Calculated properties

Q: What does r2SCAN meta-GGA give for calcium metaplumbate (CaPbO$_{3}$) (P$\bar{1}$, no. 2)?
A: The formation energy is -1.9 eV per atom.

Task: estimate the a Pourbaix diagram (r2SCAN+rVV10, with tabulated energies of ions and oxides) result for MgZr(SO$_{4}$)$_{3}$ (R$\bar{3}$, no. 148) (pH: 7).
Answer: driving force to decompose in water at pH 7 and 1.23 V 0.21 eV per atom, share of its atoms other than O and H that dissolve or leave as gas at pH 7 and 1.23 V 80 % and volume of the solids with oxygen that it turns into at pH 7 and 1.23 V, over its own 0.1

Q: What does r2SCAN meta-GGA give for Li7In2 (P-3m1)?
A: The bulk modulus is 24 GPa.

Q: What does r2SCAN+rVV10 give for InSb$_{4}$Te$_{7}$ (P$\bar{3}$m1, no. 164)?
A: The density is 6.43 g/cm³, the energy above competing phases is 19 meV/atom, the cohesive energy is 2.78 eV/atom and the states at Fermi level is 0.26 per eV per atom.

Task: estimate the an optimally tuned hybrid result for TbCu3Te3 (Pnnm, orthorhombic) (remark: 4f levels left out).
Answer: calculated band gap 1.1 eV

Task: estimate the r2SCAN meta-GGA result for CdAlAsS (R3m).
Answer: electronic permittivity by r2SCAN 6.84

Task: estimate the r2SCAN meta-GGA result for BaCu$_{2}$S$_{2}$ (I4/mmm, no. 139).
Answer: volume 19 Å³ per atom
Experimentally, BaCu2S2 (Pnma) has a volume of 19.67 Å³/atom (diffraction).

Q: What does r2SCAN+U (on a learned potential's structures, which DFT didn't relax again where its forces were small, with any size correction from that potential's own relaxations) give for Zn$_{2}$WO$_{4}$ (C2/c, no. 15)?
A: The migration barrier for O by vacancies in all three directions is 1.34 eV.

Q: What does HSE06 hybrid DFT give for CsPrHgTe3 (Cmcm) (remark: 4f levels left out)?
A: The calculated least direct gap is 1.70 eV and the calculated band gap with spin-orbit coupling is 1.47 eV.

Task: estimate the r2SCAN meta-GGA result for Mn$_{2}$FeGe$_{5}$ (P$\bar{4}$n2, no. 118).
Answer: shear modulus 75 GPa and Young's modulus 174 GPa

Task: estimate the r2SCAN meta-GGA result for ordered K$_{0.5}$Na$_{0.5}$BiTi$_{2}$O$_{6}$(01$\bar{1}$2) (R3, no. 146).
Answer: surface energy 0.9 J/m²

Q: What does r2SCAN meta-GGA give for Mg3ZnO4 (Pm-3m)?
A: The density is 4.46 g/cm³, the energy above competing phases is 22 meV/atom and the cohesive energy is 4.86 eV/atom.

Task: estimate the HSE06 hybrid DFT result for CsMgScSe$_{3}$ (Cmcm, no. 63).
Answer: net magnetic moment 0.0 μB per atom

Task: estimate the r2SCAN meta-GGA result for La$_{28}$Pd$_{11}$Pt (Cm, no. 8).
Answer: formation energy -0.6 eV per atom

Task: estimate the r2SCAN meta-GGA result for TiCuSi (Pnma).
Answer: density 5.68 g/cm³, energy above competing phases -41 meV/atom, cohesive energy 4.98 eV/atom and states at Fermi level 0.56 per eV per atom

Task: estimate the r2SCAN meta-GGA result for a single copper impurity atom in HfTi$_{5}$N$_{5}$ (C2/m, no. 12).
Answer: heat of solution of Cu 2.50 eV, heat of solution of Cu at saturation 2.59 eV, change of volume by one atom of Cu 0.0 Å³ and excess of the heat at saturation over that from the element 0.09 eV

Q: What does r2SCAN meta-GGA give for LaCu$_{4}$Al$_{2}$ (I4/mmm, no. 139)?
A: The formation energy is -0.3 eV per atom.

Task: estimate the r2SCAN meta-GGA result for the (21-31) surface of CeMgPd (P-62m).
Answer: surface energy 1.0 J/m²

Task: estimate the r2SCAN meta-GGA result for the (001) surface of BaZnIn3 (I4mm).
Answer: adsorption energy of whole NH3 in r2SCAN -0.50 eV

Q: What does r2SCAN meta-GGA give for Ca$_{2}$AlO$_{3}$I (P4/nmm, no. 129)?
A: The formation energy is -3.0 eV per atom.

Q: What does DFT (PBEsol) give for ordered Hf$_{0.5}$Zr$_{1.5}$N (P$\bar{3}$m1, no. 164)?
A: The net magnetic moment is 0.0 μB per atom.

Q: What does r2SCAN+rVV10 give for Y$_{5}$SbTe$_{4}$ (I4/m, no. 87)?
A: The formation energy is -1.5 eV per atom.

Q: What does r2SCAN meta-GGA give for the helium interstitial (He$_\text{i}$) in pyrochlore Y$_{2}$Mn$_{2}$O$_{7}$?
A: The binding energy of one added He atom is -1.46 eV, the volume that one added He atom takes up is 2.8 Å³ and the change of the cell's net moment with one He atom added is 0.00 μB.

Task: estimate the r2SCAN meta-GGA result for NiGe$_{64}$ (R$\bar{3}$m, no. 166).
Answer: net magnetic moment 0.0 μB per atom

Task: estimate the r2SCAN+D4 result for AuGeTe(100) (Pbcn, no. 60).
Answer: surface energy 0.2 J/m²

Q: What does r2SCAN meta-GGA give for Heusler Fe$_{2}$MnSi?
A: The formation energy is -0.2 eV per atom.

Task: estimate the r2SCAN meta-GGA result for Rh$_{5}$Ir$_{3}$ (P4/mmm, no. 123).
Answer: density 16.29 g/cm³, energy above competing phases 10 meV/atom, cohesive energy 6.09 eV/atom and states at Fermi level 1.10 per eV per atom

Q: What does r2SCAN+rVV10 give for Au$_{2}$TlBi$_{2}$(113) (P4/nmm, no. 129) (remark: perhaps lowered by a distortion)?
A: The surface energy is 0.4 J/m².

Q: What does HSE06 hybrid DFT give for Sr7GeTa32O88 (P312)?
A: The calculated band gap with spin-orbit coupling is 4.29 eV.

Q: What does r2SCAN meta-GGA give for La$_{2}$MgO$_{2}$Se$_{2}$ (P$\bar{4}$m2, no. 115)?
A: The shear modulus is 38 GPa and the Young's modulus is 95 GPa.

Task: estimate the r2SCAN+rVV10 result for the (100) surface of Ca4As2Te (I-42d).
Answer: ionization potential 4.3 eV

Task: estimate the r2SCAN meta-GGA result for ordered GdGa$_{0.125}$Al$_{0.875}$O$_{3}$ (P$\bar{1}$, no. 2).
Answer: density 7.53 g/cm³, energy above competing phases 6 meV/atom and cohesive energy 6.70 eV/atom